| compound | space group | system | theory | remark | static dielectric constant | measured |
|---|---|---|---|---|---|---|
| Rb2AuI | R-3m, No. 166 | - | GGA-PBEsol | - | 5.9 | - |
| ordered K2PtSe0.5S1.5 | C2, No. 5 | - | r²SCAN | - | 8.6 | - |
| rhombohedral perovskite KNbO3 | - | - | GGA-PBEsol | - | 43.7 | KNbO3 (Amm2): static permittivity 1000 (component associated with r42) |
| Cs3Tl2InO6 | C2/m, No. 12 | - | GGA-PBEsol | - | 16.4 | - |
| Sc3Al2GaN6 | P3m1, No. 156 | - | GGA-PBEsol | - | 12.2 | - |
| MgBeHg2S4 | I-42m | - | GGA-PBEsol | doubtful | 13.2 | - |
| Na7TaO6 | R3 | - | r²SCAN | - | 11.2 | - |
| Na2PdH6 | Fm-3m, No. 225 | uniaxial strain ∥ [001]: +1% | GGA-PBEsol | - | 7.6 | - |
| half-Heusler ZrRhBi | - | - | GGA-PBEsol | doubtful | 25.5 | - |
| CuIrGeS4 | Imma, No. 74 | - | GGA-PBEsol | doubtful | 16.2 | - |
| baddeleyite-type TiO2 | P21/c | - | r²SCAN | - | 26.4 | TiO2 (rutile, P42/mnm): static permittivity 173 (single crystal, along the principal crystal axis) |
| AgCuAl2S4 | I-42m, No. 121 | - | r²SCAN | - | 7.8 | - |
| ordered Cs0.5K0.5H | R3m, No. 160 | same cell size and shape as CsRbH2 | GGA-PBEsol | - | 9.7 | - |
| ordered Ba0.5Sr0.5ICl | R3m, No. 160 | - | GGA-PBEsol | - | 11.3 | - |
| YTi2TaO8 | I-4m2, No. 119 | - | r²SCAN | - | 20.3 | - |
| RbK2LaCl6 | R3, No. 146 | - | r²SCAN | - | 5.1 | - |
| titanite-type CaGe2O5 | C2/c | - | r2SCAN+D3(BJ)-ATM | - | 11.3 | CaGe2O5 (phase not stated): static permittivity 10.9 (ceramic, at 10 GHz) |
| ordered Al0.25In0.75OF | P3m1, No. 156 | - | r²SCAN | - | 8.3 | - |
| Cd2InPN4 | Pmn2_1, No. 31 | same cell size and shape as Mg2InPN4 | GGA-PBEsol | doubtful | 10.2 | - |
| BeSiSb2 | I-42d, No. 122 | - | GGA-PBEsol | doubtful | 14.1 | - |
| LaCN2Cl | P2_1/m, No. 11 | - | r²SCAN | - | 13.8 | - |
| ordered Ba0.25Sr0.5Ca0.25Se | Cmmm, No. 65 | +1.5% equibiaxial strain in (010), other strain components zero | r²SCAN | - | 11.9 | - |
| Ca3Ta2O8 | C2/m | - | GGA-PBEsol | - | 16.3 | - |
| CaWO4 | I41/a | +1.5% shear strain between [001] and [110] | GGA-PBEsol | - | 11.5 | unstrained CaWO4 (I41/a): static permittivity 10.7 (powder, microwave permittivity measurement) |